We ran PBEsol on 2H-AsIn (under biaxial strain of +0.5% in the (11-20) plane) (remark: without LO-TO splitting) and found that its top optical phonon is 209 cm-1. In experiments on AsIn (P63mc), the highest zone-centre phonon is 217.2 cm⁻¹ (nanostructure, 78 K, Raman scattering).